Relaxed structures from a DFT study of interstitial N in Sb2S3 (Pnma)

They can include metastable forms and reference structures, such as a clean host or a free molecule. Learned potentials proposed many of the starting structures, and made any amorphous part.

A periodic cell (NS36Sb24, charge -3), relaxed in r2SCAN+rVV10 with forces of up to 0.14 eV/Å left:
61
Lattice="0 0 -11.2231 0 -11.4668 0 -11.522 0 0" pbc="T T T"
Sb -0.034 -10.221 -11.073
Sb -3.765 -10.21 -11.037
Sb -9.567 -7.007 -10.47
Sb -5.808 -7.007 -10.486
S -9.486 -1.339 -10.37
S -5.89 -1.349 -10.354
S -1.972 -1.442 -10.179
Sb -1.91 -6.274 -10.065
S -9.606 -9.241 -9.427
S -5.76 -9.23 -9.421
S -1.929 -9.179 -9.359
N -1.917 -4.333 -9.395
Sb -3.602 -3.174 -9.377
Sb -0.272 -3.109 -9.38
Sb -7.692 -2.536 -9.25
S -7.684 -6.312 -8.702
S -11.34 -6.302 -8.577
S -4.016 -6.297 -8.593
S -11.518 -0.507 -7.383
S -7.686 -0.533 -7.439
S -3.846 -0.502 -7.381
Sb -11.495 -8.388 -7.094
Sb -3.807 -8.385 -7.117
Sb -7.651 -8.297 -7.066
S -9.622 -3.443 -6.541
S -5.724 -3.437 -6.548
S -1.906 -3.345 -6.473
S -9.57 -7.19 -5.869
S -5.74 -7.194 -5.868
S -1.892 -7.184 -5.945
Sb -9.65 -1.091 -5.789
Sb -5.73 -1.084 -5.793
Sb -1.932 -0.977 -5.775
Sb -11.477 -4.491 -4.9
Sb -7.658 -4.527 -4.873
Sb -3.847 -4.487 -4.905
S -7.718 -9.994 -4.524
S -3.859 -9.95 -4.475
S -0.024 -9.949 -4.476
S -7.671 -2.307 -3.816
S -3.827 -2.292 -3.752
S -11.521 -2.295 -3.747
Sb -9.612 -8.898 -3.16
Sb -5.803 -8.919 -3.147
Sb -1.948 -8.897 -3.13
S -9.573 -5.186 -3.104
S -5.761 -5.184 -3.107
S -1.912 -5.211 -3.091
Sb -1.917 -3.094 -1.863
S -9.625 -10.97 -1.754
S -5.763 -10.993 -1.758
S -1.926 -10.928 -1.691
Sb -9.501 -3.08 -1.703
Sb -5.846 -3.081 -1.696
S -11.491 -8.054 -0.992
S -7.681 -8.085 -0.967
S -3.88 -8.057 -1.001
S -3.94 -4.285 -0.451
S -11.406 -4.258 -0.446
S -7.666 -4.284 -0.343
Sb -7.673 -10.536 -0.035

A periodic cell (NS36Sb24, charge +1), relaxed in r2SCAN+rVV10:
61
Lattice="0 0 -11.2231 0 -11.4668 0 -11.522 0 0" pbc="T T T"
Sb -9.546 -6.862 -10.383
Sb -5.759 -6.888 -10.353
Sb -1.977 -6.87 -10.387
S -9.624 -1.491 -10.246
S -5.776 -1.45 -10.203
S -1.926 -1.489 -10.237
S -5.773 -9.205 -9.444
S -9.673 -9.099 -9.296
S -1.833 -9.104 -9.292
Sb -0.011 -2.665 -9.061
Sb -7.692 -2.569 -8.956
Sb -3.85 -2.568 -8.95
S -11.516 -6.096 -8.657
S -7.658 -6.263 -8.598
S -3.856 -6.273 -8.604
S -11.51 -0.681 -7.504
S -7.697 -0.551 -7.422
S -3.825 -0.55 -7.418
Sb -11.519 -8.144 -7.309
Sb -7.692 -8.345 -7.113
Sb -3.805 -8.349 -7.099
S -9.576 -3.526 -6.668
S -5.755 -3.454 -6.661
S -1.923 -3.522 -6.675
S -9.623 -7.243 -5.865
S -1.886 -7.219 -5.86
S -5.741 -7.233 -5.849
Sb -9.608 -1.243 -5.726
Sb -1.928 -1.248 -5.718
Sb -5.771 -1.208 -5.645
S -0.053 -10.15 -5.542
Sb -11.497 -4.579 -4.89
Sb -7.656 -4.578 -4.907
Sb -3.828 -4.58 -4.9
S -7.741 -10.001 -4.493
S -3.833 -9.996 -4.474
N -0.045 -9.509 -4.071
S -11.518 -2.335 -3.886
S -7.667 -2.315 -3.917
S -3.832 -2.306 -3.925
Sb -5.792 -8.857 -3.367
Sb -9.656 -8.792 -3.17
Sb -1.923 -8.757 -3.191
S -9.576 -5.235 -3.146
S -5.739 -5.233 -3.133
S -1.921 -5.228 -3.143
S -9.656 -10.899 -1.776
S -1.894 -10.874 -1.776
S -5.773 -10.899 -1.709
Sb -9.571 -3.214 -1.633
Sb -5.737 -3.245 -1.606
Sb -1.908 -3.212 -1.633
S -11.52 -7.991 -0.949
S -7.709 -7.981 -0.9
S -3.829 -7.981 -0.875
S -11.497 -4.324 -0.383
S -7.659 -4.332 -0.337
S -3.812 -4.331 -0.328
Sb -7.668 -10.275 -0.005
Sb -3.901 -10.279 0.001
Sb -0.026 -10.29 -0.025

A periodic cell (NS36Sb24, charge +1, atomic moments summing to 1.3 μB), relaxed in r2SCAN+rVV10 with forces of up to 0.11 eV/Å left:
61
Lattice="0 0 -11.2231 0 -11.4668 0 -11.522 0 0" pbc="T T T"
Sb -3.883 -10.291 -11.213
Sb -0.008 -10.294 -11.183
Sb -9.547 -6.863 -10.404
Sb -1.953 -6.859 -10.397
Sb -5.763 -6.88 -10.34
S -9.626 -1.474 -10.243
S -1.938 -1.478 -10.239
S -5.786 -1.44 -10.218
S -5.763 -9.193 -9.474
S -9.604 -9.144 -9.445
S -1.916 -9.142 -9.434
Sb -7.692 -2.56 -8.967
Sb -3.864 -2.559 -8.963
Sb -0.016 -2.638 -9.038
S -11.517 -6.147 -8.725
S -7.673 -6.272 -8.632
S -3.84 -6.27 -8.634
S -0.006 -0.639 -7.492
S -7.697 -0.549 -7.427
S -3.841 -0.546 -7.426
Sb -11.502 -8.223 -7.305
Sb -7.682 -8.348 -7.063
Sb -3.792 -8.338 -7.078
S -9.588 -3.509 -6.678
S -1.928 -3.515 -6.689
S -5.757 -3.443 -6.655
S -9.624 -7.23 -5.892
S -5.739 -7.191 -5.893
S -1.856 -7.232 -5.889
Sb -9.615 -1.232 -5.724
Sb -1.931 -1.242 -5.719
Sb -5.77 -1.187 -5.647
S -0.043 -10.247 -5.243
Sb -11.508 -4.577 -4.919
Sb -7.66 -4.573 -4.908
Sb -3.836 -4.577 -4.911
S -7.761 -9.957 -4.509
S -3.812 -9.97 -4.486
N -0.026 -9.469 -3.867
S -7.681 -2.302 -3.924
S -3.841 -2.304 -3.93
S -0.001 -2.311 -3.934
Sb -5.78 -8.905 -3.316
S -9.584 -5.22 -3.152
S -1.918 -5.227 -3.153
S -5.75 -5.22 -3.146
Sb -9.597 -8.756 -3.034
Sb -1.97 -8.772 -3.011
S -9.624 -10.904 -1.758
S -5.773 -10.933 -1.752
S -1.912 -10.917 -1.74
Sb -9.575 -3.206 -1.629
Sb -5.74 -3.218 -1.628
Sb -1.911 -3.215 -1.628
S -7.684 -8.009 -0.978
S -3.847 -8.016 -0.978
S -0.005 -8.016 -0.982
S -11.498 -4.316 -0.381
S -7.658 -4.313 -0.354
S -3.819 -4.317 -0.35
Sb -7.667 -10.293 -0.008

A periodic cell (NS36Sb24, charge +3), relaxed in r2SCAN+rVV10 with forces of up to 0.17 eV/Å left:
61
Lattice="0 0 -11.2231 0 -11.4668 0 -11.522 0 0" pbc="T T T"
Sb -11.452 -10.347 -11.219
Sb -7.646 -10.301 -11.211
Sb -3.799 -10.312 -11.162
Sb -1.761 -7.064 -10.57
Sb -5.758 -6.888 -10.582
Sb -9.533 -6.852 -10.359
S -5.713 -1.594 -10.183
S -9.638 -1.464 -10.229
S -1.973 -1.507 -10.103
N -3.355 -4.424 -9.791
S -9.538 -9.167 -9.491
S -1.894 -9.228 -9.452
S -5.661 -9.084 -9.484
Sb -7.681 -2.595 -8.972
Sb -0.023 -2.622 -8.955
S -3.815 -5.8 -8.91
S -11.459 -6.253 -8.729
S -7.624 -6.228 -8.73
Sb -3.837 -2.449 -8.684
S -11.482 -0.554 -7.41
S -7.725 -0.548 -7.448
S -3.895 -0.36 -7.328
Sb -11.454 -8.272 -7.176
Sb -7.569 -8.271 -7.205
S -2.011 -3.376 -6.759
Sb -3.74 -8.613 -6.671
S -5.735 -3.417 -6.726
S -9.568 -3.475 -6.486
S -5.61 -7.125 -6.017
S -9.511 -7.175 -5.938
S -1.872 -7.139 -5.948
Sb -9.64 -1.093 -5.764
Sb -5.773 -1.16 -5.668
Sb -1.935 -1.169 -5.602
Sb -11.496 -4.564 -4.786
Sb -7.763 -4.624 -4.821
Sb -3.841 -4.562 -4.848
S -11.498 -10.024 -4.584
S -7.644 -9.997 -4.559
S -3.802 -10.015 -4.511
S -3.853 -2.257 -3.924
S -0.091 -2.283 -3.865
S -7.566 -2.379 -3.724
Sb -9.569 -8.934 -3.364
Sb -1.805 -8.927 -3.186
Sb -5.821 -8.913 -3.119
S -5.679 -5.272 -3.066
S -9.642 -5.184 -3.105
S -1.971 -5.171 -3.036
S -5.714 -10.986 -1.762
S -1.879 -10.974 -1.755
S -9.562 -10.92 -1.754
Sb -5.923 -3.14 -1.821
Sb -1.831 -3.101 -1.609
Sb -9.629 -3.07 -1.526
S -7.629 -8.065 -1.064
S -11.511 -8.051 -1.001
S -3.794 -8.08 -1.022
S -7.718 -4.232 -0.401
S -11.507 -4.252 -0.338
S -3.644 -4.512 -0.21

A periodic cell (NS36Sb24, charge +3, atomic moments summing to 1.3 μB), relaxed in r2SCAN+rVV10 with forces of up to 0.54 eV/Å left:
61
Lattice="0 0 -11.2231 0 -11.4668 0 -11.522 0 0" pbc="T T T"
Sb -11.466 -10.311 -11.205
Sb -7.661 -10.315 -11.206
Sb -3.797 -10.311 -11.164
Sb -5.82 -6.982 -10.6
Sb -1.797 -6.991 -10.597
Sb -9.567 -6.847 -10.348
S -9.6 -1.448 -10.21
S -5.705 -1.513 -10.131
S -1.952 -1.537 -10.141
N -3.816 -4.406 -9.907
S -9.561 -9.161 -9.474
S -1.911 -9.157 -9.473
S -5.682 -9.148 -9.475
S -3.807 -5.808 -8.966
Sb -7.67 -2.587 -8.958
Sb -11.513 -2.587 -8.934
S -11.491 -6.238 -8.718
S -7.628 -6.248 -8.732
Sb -3.832 -2.436 -8.708
S -11.478 -0.539 -7.397
S -7.699 -0.542 -7.408
S -3.829 -0.347 -7.275
Sb -11.48 -8.272 -7.187
Sb -7.588 -8.289 -7.202
Sb -3.761 -8.644 -6.67
S -5.709 -3.41 -6.691
S -1.927 -3.396 -6.675
S -9.579 -3.478 -6.503
S -5.626 -7.151 -5.993
S -9.524 -7.186 -5.943
S -1.903 -7.146 -5.947
Sb -9.592 -1.123 -5.743
Sb -5.756 -1.17 -5.616
Sb -1.914 -1.159 -5.593
Sb -3.817 -4.554 -4.888
Sb -11.468 -4.591 -4.806
Sb -7.712 -4.603 -4.832
S -11.49 -10.012 -4.568
S -7.654 -10.019 -4.565
S -3.818 -10.01 -4.482
S -3.824 -2.273 -3.896
S -7.583 -2.35 -3.779
S -0.052 -2.331 -3.783
Sb -9.571 -8.918 -3.367
Sb -5.828 -8.912 -3.16
Sb -1.79 -8.906 -3.153
S -9.57 -5.199 -3.101
S -5.682 -5.228 -3.091
S -1.941 -5.208 -3.076
S -1.874 -10.967 -1.75
Sb -5.862 -3.134 -1.764
S -5.727 -10.965 -1.749
S -9.558 -10.905 -1.745
Sb -1.743 -3.121 -1.712
Sb -9.559 -3.112 -1.54
S -3.792 -8.078 -1.023
S -11.499 -8.038 -1.026
S -7.637 -8.037 -1.009
S -3.788 -4.538 -0.354
S -11.456 -4.262 -0.362
S -7.653 -4.253 -0.354

A periodic cell (NS36Sb24, charge +5), relaxed in r2SCAN+rVV10 with forces of up to 0.31 eV/Å left:
61
Lattice="0 0 -11.2231 0 -11.4668 0 -11.522 0 0" pbc="T T T"
Sb -3.728 -10.233 -11.197
Sb -0.069 -10.224 -11.22
Sb -5.87 -6.958 -10.566
Sb -9.439 -6.949 -10.555
S -9.604 -1.44 -10.129
S -5.835 -1.405 -10.147
S -1.961 -1.323 -10.086
S -1.923 -8.845 -9.857
S -5.663 -9.163 -9.544
S -9.671 -9.146 -9.538
Sb -7.699 -2.608 -8.924
Sb -3.881 -2.442 -8.877
S -7.651 -6.303 -8.788
S -0.499 -5.427 -8.762
Sb -0.037 -2.392 -8.832
N -1.971 -5.655 -8.542
S -3.493 -5.637 -8.462
Sb -7.659 -8.434 -7.333
S -7.689 -0.679 -7.274
S -3.915 -0.559 -7.229
S -11.496 -0.53 -7.21
Sb -11.511 -8.783 -6.835
Sb -3.761 -8.763 -6.838
S -9.64 -3.599 -6.514
S -5.738 -3.61 -6.48
S -1.931 -3.412 -6.532
S -9.652 -7.278 -6.134
S -5.638 -7.281 -6.148
S -1.856 -7.376 -5.901
Sb -5.814 -1.308 -5.552
Sb -9.565 -1.33 -5.511
Sb -1.937 -1.257 -5.431
S -7.684 -10.112 -4.755
Sb -7.678 -4.712 -4.758
Sb -11.481 -4.627 -4.796
Sb -3.895 -4.634 -4.781
S -11.419 -10.102 -4.591
S -3.938 -10.094 -4.597
S -7.714 -2.457 -3.755
S -0.036 -2.391 -3.754
S -3.8 -2.404 -3.721
Sb -9.466 -8.945 -3.426
Sb -5.881 -8.939 -3.435
Sb -1.904 -8.98 -3.26
S -9.628 -5.314 -3.03
S -5.744 -5.305 -3.025
S -1.911 -5.366 -2.864
S -1.902 -11.003 -1.833
S -9.532 -10.867 -1.794
S -5.818 -10.858 -1.805
Sb -9.58 -3.278 -1.543
Sb -5.751 -3.245 -1.542
Sb -1.923 -3.226 -1.542
S -11.469 -8.055 -1.328
S -3.887 -8.072 -1.329
S -7.662 -7.896 -0.933
Sb -1.93 -6.797 -0.335
S -7.664 -4.367 -0.241
S -11.51 -4.285 -0.152
S -3.824 -4.256 -0.183
Sb -7.654 -10.362 -0.058

A periodic cell (NS36Sb24, charge -2, atomic moments summing to 0.7 μB), relaxed in r2SCAN+rVV10 with forces of up to 0.11 eV/Å left:
61
Lattice="0 0 -11.2231 0 -11.4668 0 -11.522 0 0" pbc="T T T"
Sb -3.779 -10.208 -11.054
Sb -0.033 -10.212 -11.086
Sb -9.578 -6.99 -10.451
Sb -5.798 -6.984 -10.471
S -9.518 -1.369 -10.356
S -5.872 -1.386 -10.339
S -1.939 -1.434 -10.17
Sb -1.916 -6.407 -10.075
N -1.892 -4.328 -9.508
S -9.613 -9.221 -9.411
S -5.756 -9.208 -9.415
S -1.933 -9.148 -9.383
Sb -3.617 -3.106 -9.353
Sb -0.19 -3.056 -9.4
Sb -7.693 -2.562 -9.244
S -7.682 -6.293 -8.686
S -3.956 -6.287 -8.56
S -11.414 -6.3 -8.549
S -7.686 -0.544 -7.452
S -11.507 -0.531 -7.417
S -3.862 -0.503 -7.43
Sb -3.813 -8.392 -7.06
Sb -7.659 -8.293 -7.083
Sb -11.505 -8.407 -7.044
S -9.597 -3.459 -6.534
S -5.742 -3.452 -6.537
S -1.938 -3.411 -6.547
S -9.585 -7.186 -5.878
S -5.74 -7.186 -5.869
S -1.894 -7.198 -5.893
Sb -9.651 -1.101 -5.799
Sb -5.729 -1.087 -5.824
Sb -1.936 -1.036 -5.845
Sb -11.462 -4.519 -4.886
Sb -7.658 -4.522 -4.855
Sb -3.866 -4.514 -4.887
S -7.719 -9.995 -4.525
S -3.859 -9.965 -4.476
S -0.029 -9.969 -4.479
S -7.664 -2.305 -3.79
S -3.815 -2.303 -3.764
S -0.019 -2.297 -3.79
Sb -9.616 -8.901 -3.18
Sb -5.801 -8.918 -3.165
Sb -1.949 -8.896 -3.137
S -9.599 -5.183 -3.085
S -5.743 -5.188 -3.071
S -1.907 -5.204 -3.091
Sb -1.92 -3.064 -1.913
S -5.771 -10.974 -1.741
S -9.617 -10.948 -1.738
S -1.925 -10.926 -1.69
Sb -9.508 -3.062 -1.697
Sb -5.829 -3.071 -1.678
S -11.493 -8.034 -0.982
S -3.883 -8.046 -0.994
S -7.682 -8.061 -0.946
S -7.676 -4.273 -0.359
S -3.89 -4.268 -0.414
S -11.427 -4.247 -0.426
Sb -7.672 -10.471 -0.021

A periodic cell (NS36Sb24, atomic moments summing to 0.7 μB), relaxed in r2SCAN+rVV10 with forces of up to 0.10 eV/Å left:
61
Lattice="0 0 -11.2231 0 -11.4668 0 -11.522 0 0" pbc="T T T"
Sb -7.676 -10.273 -11.208
Sb -3.871 -10.267 -11.203
Sb -9.556 -6.861 -10.371
Sb -5.759 -6.903 -10.373
Sb -1.957 -6.86 -10.377
S -9.627 -1.491 -10.236
S -5.787 -1.46 -10.21
S -1.937 -1.488 -10.23
S -5.761 -9.186 -9.413
S -9.612 -9.139 -9.401
S -1.909 -9.141 -9.412
Sb -0.018 -2.668 -9.047
Sb -7.694 -2.574 -8.955
Sb -3.861 -2.567 -8.953
S 0.001 -6.134 -8.691
S -7.687 -6.262 -8.602
S -3.823 -6.266 -8.605
S -0.002 -0.663 -7.502
S -7.694 -0.546 -7.438
S -3.845 -0.542 -7.438
Sb -11.512 -8.245 -7.27
Sb -7.69 -8.338 -7.097
Sb -3.801 -8.335 -7.09
S -9.589 -3.526 -6.678
S -1.925 -3.524 -6.685
S -5.759 -3.448 -6.661
S -9.634 -7.247 -5.857
S -5.74 -7.215 -5.873
S -1.864 -7.238 -5.846
Sb -9.618 -1.218 -5.734
Sb -5.775 -1.196 -5.652
Sb -1.923 -1.221 -5.735
S -0.016 -10.232 -5.368
Sb -11.503 -4.568 -4.928
Sb -7.663 -4.578 -4.908
Sb -3.827 -4.578 -4.906
S -7.759 -10.001 -4.512
S -3.817 -10.001 -4.495
N -0.027 -9.467 -3.934
S -7.665 -2.313 -3.923
S -3.848 -2.31 -3.921
S -0.002 -2.318 -3.919
Sb -5.788 -8.932 -3.327
Sb -1.917 -8.748 -3.153
S -9.582 -5.212 -3.154
S -1.922 -5.21 -3.15
Sb -9.649 -8.758 -3.137
S -5.747 -5.232 -3.14
S -9.619 -10.878 -1.753
S -1.915 -10.873 -1.751
S -5.773 -10.931 -1.725
Sb -9.568 -3.199 -1.633
Sb -5.739 -3.23 -1.626
Sb -1.913 -3.191 -1.649
S -11.519 -7.993 -0.967
S -7.652 -7.983 -0.903
S -3.876 -7.984 -0.905
S -11.499 -4.304 -0.396
S -7.663 -4.327 -0.351
S -3.813 -4.314 -0.349
Sb -0.021 -10.28 -0.007

A periodic cell (NS36Sb24, charge +2, atomic moments summing to 0.7 μB), relaxed in r2SCAN+rVV10 with forces of up to 0.41 eV/Å left:
61
Lattice="0 0 -11.2231 0 -11.4668 0 -11.522 0 0" pbc="T T T"
Sb -11.47 -10.342 -11.209
Sb -7.651 -10.315 -11.216
Sb -3.802 -10.304 -11.159
Sb -1.782 -7.012 -10.569
Sb -5.776 -6.906 -10.578
Sb -9.55 -6.875 -10.36
S -5.734 -1.523 -10.194
S -9.623 -1.447 -10.199
S -1.954 -1.511 -10.134
N -3.501 -4.42 -9.949
S -9.548 -9.178 -9.472
S -1.899 -9.192 -9.468
S -5.677 -9.103 -9.492
S -3.809 -5.852 -9.025
Sb -7.668 -2.559 -8.956
Sb -0.003 -2.594 -8.943
S -11.478 -6.263 -8.715
S -7.62 -6.238 -8.728
Sb -3.842 -2.479 -8.729
S -11.499 -0.539 -7.394
S -7.692 -0.527 -7.418
S -3.864 -0.342 -7.275
Sb -11.458 -8.286 -7.162
Sb -7.574 -8.278 -7.195
Sb -3.752 -8.645 -6.672
S -1.936 -3.397 -6.659
S -5.777 -3.416 -6.617
S -9.56 -3.465 -6.526
S -5.616 -7.139 -5.992
S -9.514 -7.179 -5.942
S -1.879 -7.16 -5.927
Sb -9.635 -1.127 -5.727
Sb -1.927 -1.156 -5.585
Sb -5.769 -1.142 -5.633
Sb -3.84 -4.528 -4.883
Sb -11.494 -4.555 -4.834
Sb -7.713 -4.576 -4.841
S -11.496 -10.029 -4.564
S -7.649 -9.997 -4.549
S -3.808 -9.989 -4.479
S -3.837 -2.256 -3.886
S -0.022 -2.289 -3.849
S -7.62 -2.347 -3.732
Sb -9.571 -8.94 -3.317
Sb -1.787 -8.901 -3.161
Sb -5.836 -8.882 -3.127
S -9.616 -5.197 -3.106
S -5.693 -5.235 -3.09
S -1.928 -5.174 -3.095
S -9.565 -10.953 -1.753
S -5.718 -10.959 -1.76
Sb -5.891 -3.146 -1.757
S -1.884 -10.967 -1.75
Sb -9.608 -3.14 -1.568
Sb -1.807 -3.139 -1.624
S -7.659 -8.072 -1.059
S -11.485 -8.067 -1.016
S -3.795 -8.077 -1.022
S -3.723 -4.553 -0.396
S -7.687 -4.252 -0.366
S -11.497 -4.28 -0.32

A periodic cell (NS36Sb24, charge +4, atomic moments summing to 0.6 μB), relaxed in r2SCAN+rVV10 with forces of up to 0.24 eV/Å left:
61
Lattice="0 0 -11.2231 0 -11.4668 0 -11.522 0 0" pbc="T T T"
Sb -11.449 -10.322 -11.194
Sb -7.653 -10.301 -11.197
Sb -3.79 -10.325 -11.165
Sb -5.794 -6.959 -10.59
Sb -1.791 -7.046 -10.58
Sb -9.558 -6.828 -10.34
S -9.607 -1.465 -10.254
S -5.67 -1.595 -10.135
S -1.983 -1.54 -10.094
N -3.598 -4.386 -9.732
S -9.55 -9.153 -9.49
S -5.654 -9.122 -9.461
S -1.898 -9.205 -9.448
Sb -7.66 -2.622 -8.967
Sb 0 -2.624 -8.953
S -3.856 -5.738 -8.816
S -11.47 -6.239 -8.718
S -7.628 -6.24 -8.736
Sb -3.829 -2.42 -8.643
S -7.737 -0.558 -7.451
S -11.459 -0.552 -7.426
S -3.867 -0.341 -7.347
Sb -11.468 -8.267 -7.19
Sb -7.566 -8.292 -7.215
S -2.064 -3.35 -6.864
S -5.64 -3.392 -6.841
Sb -3.743 -8.626 -6.67
S -9.569 -3.494 -6.468
S -5.608 -7.141 -6.024
S -1.892 -7.136 -5.962
S -9.506 -7.189 -5.937
Sb -9.619 -1.096 -5.781
Sb -5.76 -1.17 -5.683
Sb -1.931 -1.168 -5.628
Sb -11.469 -4.617 -4.754
Sb -7.772 -4.646 -4.817
Sb -3.834 -4.603 -4.816
S -11.494 -10.016 -4.576
S -7.642 -10.014 -4.571
S -3.8 -10.039 -4.507
S -3.841 -2.267 -3.96
S -7.53 -2.385 -3.771
S -0.139 -2.329 -3.836
Sb -9.564 -8.91 -3.411
Sb -5.805 -8.936 -3.155
Sb -1.805 -8.935 -3.169
S -5.658 -5.281 -3.056
S -9.615 -5.182 -3.107
S -1.983 -5.21 -3.022
S -5.722 -10.983 -1.752
Sb -5.894 -3.13 -1.836
S -1.866 -10.979 -1.746
S -9.544 -10.864 -1.736
Sb -1.81 -3.092 -1.679
Sb -9.6 -3.013 -1.474
S -3.794 -8.085 -1.013
S -7.591 -8.021 -1.01
S -0.01 -8.025 -0.992
S -11.493 -4.233 -0.379
S -7.694 -4.229 -0.418
S -3.71 -4.486 -0.162

A periodic cell (NS36Sb24, charge +5), relaxed in r2SCAN+rVV10 with forces of up to 0.27 eV/Å left:
61
Lattice="0 0 -11.2231 0 -11.4668 0 -11.522 0 0" pbc="T T T"
Sb -11.471 -10.286 -11.186
Sb -9.561 -6.927 -10.574
Sb -5.68 -6.889 -10.405
Sb -1.9 -6.881 -10.441
S -5.812 -1.571 -10.198
S -9.627 -1.492 -10.175
S -1.979 -1.511 -10.186
S -9.549 -9.215 -9.569
S -1.741 -9.099 -9.262
S -5.859 -9.115 -9.219
Sb -3.881 -2.712 -9.074
Sb -7.672 -2.662 -8.88
S -11.392 -6.169 -8.771
Sb -0.071 -2.589 -8.85
S -7.737 -6.17 -8.708
S -3.797 -6.231 -8.703
Sb -7.454 -8.252 -7.442
Sb -0.08 -8.231 -7.427
S -3.953 -0.733 -7.423
S -7.765 -0.646 -7.41
S -0.038 -0.523 -7.424
Sb -3.758 -8.291 -7.175
S -5.894 -3.574 -6.581
S -1.904 -3.516 -6.619
S -9.775 -3.501 -6.512
S -1.831 -7.177 -5.96
S -5.694 -7.253 -5.936
Sb -9.735 -1.11 -5.654
Sb -2.145 -1.079 -5.654
Sb -5.891 -1.232 -5.572
S -9.766 -6.845 -5.54
Sb -0.222 -4.146 -4.92
Sb -3.864 -4.641 -4.829
Sb -7.532 -4.527 -4.81
S -3.77 -10.089 -4.685
S -7.657 -10.081 -4.558
S -11.46 -10.066 -4.534
N -10.39 -5.847 -4.407
S -3.877 -2.317 -3.941
S -7.704 -2.303 -3.822
S -0.015 -2.095 -3.758
Sb -5.732 -9.003 -3.376
Sb -1.875 -8.964 -3.4
Sb -9.527 -9.025 -3.214
S -1.808 -5.142 -3.211
S -9.476 -5.465 -3.087
S -5.72 -5.255 -3.12
S -5.671 -11.055 -1.834
S -1.921 -11 -1.816
S -9.564 -11.026 -1.7
Sb -5.798 -3.162 -1.617
Sb -1.914 -3.115 -1.514
Sb -9.633 -2.886 -1.164
S -7.561 -8.101 -1.045
S -0.009 -8.059 -1.002
S -3.841 -8.065 -0.798
S -7.747 -4.36 -0.458
S -3.824 -4.349 -0.398
S -11.519 -4.293 -0.331
Sb -3.807 -10.471 -0.24
Sb -7.676 -10.323 -0.014

A periodic cell (NS36Sb24, charge +3), relaxed in r2SCAN+rVV10 with forces of up to 0.19 eV/Å left:
61
Lattice="0 0 -11.2231 0 -11.4668 0 -11.522 0 0" pbc="T T T"
Sb -3.89 -10.197 -11.092
Sb -11.35 -10.107 -11.02
Sb -1.875 -6.839 -10.452
Sb -9.535 -6.812 -10.43
Sb -5.71 -6.844 -10.414
N -2.704 -1.25 -10.318
S -5.832 -1.439 -10.153
S -9.571 -1.523 -10.041
S -9.578 -9.109 -9.411
S -1.887 -9.086 -9.387
S -5.73 -9.074 -9.321
Sb -7.643 -2.684 -8.989
Sb -3.846 -2.472 -9.022
S -11.49 -6.186 -8.648
S -7.684 -6.232 -8.647
S -3.792 -6.179 -8.631
Sb -11.346 -2.593 -8.551
S -7.632 -0.539 -7.368
S -3.799 -0.495 -7.421
S -0.098 -0.433 -7.421
Sb -3.907 -8.275 -7.294
Sb -11.416 -8.243 -7.222
Sb -7.651 -8.227 -7.077
S -9.737 -3.344 -6.75
S -5.657 -3.425 -6.609
S -1.897 -3.465 -6.529
S -5.729 -7.183 -5.857
S -1.858 -7.192 -5.866
S -9.578 -7.168 -5.823
Sb -9.468 -1.076 -5.663
Sb -5.752 -1.133 -5.698
Sb -1.937 -1.151 -5.62
Sb -3.895 -4.528 -4.958
Sb -0.019 -4.58 -4.8
Sb -7.663 -4.619 -4.72
S -3.816 -10.059 -4.503
S -0.018 -10.079 -4.47
S -7.701 -10.021 -4.485
S -7.745 -2.235 -4
S -3.772 -2.348 -3.757
Sb -1.913 -8.661 -3.728
S -0.061 -2.336 -3.705
Sb -9.614 -8.901 -3.253
Sb -5.737 -8.92 -3.241
S -1.899 -5.365 -3.151
S -5.822 -5.166 -3.086
S -9.533 -5.184 -3.025
Sb -1.866 -3.339 -1.831
S -9.58 -10.918 -1.655
S -5.735 -10.941 -1.71
S -2.022 -11.153 -1.573
Sb -9.603 -3.159 -1.491
Sb -5.753 -3.118 -1.546
S -11.517 -7.963 -0.932
S -7.635 -7.984 -0.928
S -3.81 -7.982 -0.94
S -3.82 -4.182 -0.364
S -0.017 -4.264 -0.342
S -7.637 -4.271 -0.221
Sb -7.634 -10.297 -0.061
S -1.596 -1.173 -0.122

A periodic cell (NS36Sb24, charge +1), relaxed in r2SCAN+rVV10 with forces of up to 0.36 eV/Å left:
61
Lattice="0 0 -11.2231 0 -11.4668 0 -11.522 0 0" pbc="T T T"
Sb -3.911 -10.296 -11.176
Sb -9.58 -6.878 -10.547
Sb -1.933 -6.879 -10.462
Sb -5.788 -6.877 -10.355
S -9.611 -1.44 -10.165
S -5.771 -1.407 -10.157
S -1.923 -1.425 -10.162
S -5.777 -9.196 -9.477
S -9.593 -9.109 -9.467
S -1.923 -9.145 -9.447
Sb -0.001 -2.559 -8.921
Sb -7.689 -2.532 -8.899
Sb -3.844 -2.534 -8.923
S -7.672 -6.238 -8.68
S -0.009 -6.174 -8.748
S -3.829 -6.271 -8.625
Sb -11.419 -8.267 -7.472
S -11.518 -0.555 -7.374
S -7.687 -0.523 -7.365
S -3.828 -0.529 -7.352
Sb -7.655 -8.269 -7.148
Sb -3.827 -8.323 -7.146
S -1.914 -3.497 -6.652
S -9.582 -3.457 -6.615
S -5.753 -3.455 -6.602
S -1.827 -7.359 -5.901
S -9.607 -7.221 -5.948
S -5.74 -7.172 -5.877
Sb -1.954 -1.258 -5.656
Sb -9.627 -1.164 -5.643
Sb -5.788 -1.204 -5.596
S -0.784 -9.947 -4.998
Sb -7.662 -4.553 -4.877
Sb -3.827 -4.59 -4.853
N -10.764 -10.126 -4.821
Sb -11.479 -4.565 -4.846
S -7.626 -10.045 -4.555
S -3.925 -9.949 -4.427
S -7.654 -2.304 -3.856
S -3.818 -2.309 -3.883
S -0.003 -2.297 -3.865
Sb -9.581 -9.034 -3.399
Sb -5.84 -8.837 -3.267
Sb -2.147 -8.786 -3.053
S -9.586 -5.214 -3.107
S -5.729 -5.206 -3.102
S -1.907 -5.208 -3.093
S -9.646 -10.98 -1.796
S -1.904 -10.907 -1.762
S -5.795 -10.902 -1.733
Sb -9.578 -3.195 -1.588
Sb -5.732 -3.201 -1.577
Sb -1.901 -3.198 -1.569
S -7.712 -7.996 -0.984
S -3.877 -8.037 -0.966
S -0.004 -7.984 -0.96
S -11.491 -4.291 -0.313
S -7.65 -4.292 -0.318
S -3.81 -4.291 -0.283
Sb -7.7 -10.287 -0.041
Sb -0.018 -10.273 -0.013
